hexagonal Ga4SbAs3 (P6_3mc, no. 186) by r2SCAN → ΘD (elastic) 322.3 K
Mn3PbGe2 (P6/mmm) by LDA → K0 150 GPa
orthorhombic Ga2TaPO8 (Cmmm, no. 65), at 6 GPa by r2SCAN → electron band mass 0.88 m0
B19 NbPt, +3.6% shear strain between [010] and [001] by r2SCAN → density of states within about 0.2 eV of the Fermi energy 0.843 states/eV per atom, ⟨vF⟩ 4.104 10⁵ m/s, strain energy 4.493 meV atom⁻¹, shear stress 2.402 GPa
orthorhombic MoNiAg2Al6 (Amm2, no. 38), -3% uniaxial strain along [100], other dimensions held by HSE06 → calculated energy gap 0.00 eV
tetragonal Ru2CoAl (P4/mmm, no. 123) by rSCAN (remark: doubtful: it includes the strain energy of another functional's geometry) → heat of formation -0.25 eV per atom
rhombohedral CdHg2Zn2Te5 (R3m, no. 160) by PBEsol → mean atomic volume 31.7 Å³/atom
tetragonal NbIr (P4/mmm, no. 123) by LDA → C13 238.8 GPa, C33 492.8 GPa, C44 158.2 GPa, Poisson's ratio (Voigt–Reuss–Hill average) 0.327, vL (polycrystal) 5.446 km s⁻¹, polycrystalline transverse sound velocity 2.760 km s⁻¹
rhombohedral Cd7STe6 (R3m, no. 160), +1% biaxial strain in the (0001) plane by r2SCAN → mean atomic volume 34.2 Å³/atom
orthorhombic FeRhIr4 (Amm2, no. 38) by r2SCAN → mean atomic volume 13.9 Å³/atom
orthorhombic CaCrF5 (Immm, no. 71) by r2SCAN → total magnetic moment per atom 0.00 μB per atom
γ-TeO2 by HSE06 → calculated energy gap 4.25 eV; vs lab value: TeO2 (P41212): optical gap 3.69 eV (from a Tauc plot for an indirect gap, at room temperature, by diffuse reflectance, on a powder)
tetragonal Ti2Cu3 (I4/mmm, no. 139), -1% biaxial strain in the (001) plane by PBEsol → mean atomic volume 13.3 Å³/atom; vs lab value: unstrained Ti2Cu3 (I4/mmm): volume 13.77 Å³/atom (diffraction)
monoclinic MgCdCu4P4 (C2/m, no. 12) by PBEsol → mean atomic volume 15.7 Å³/atom
monoclinic SnReS4 (C2/m, no. 12), at 2 GPa by LDA → total magnetic moment per atom 0.00 μB per atom
PuI3, sheet by LDA (remark: doubtful) → density of states within about 0.2 eV of the Fermi energy 2.661 states/eV per atom, spin polarisation of the electronic states near the Fermi level 100 %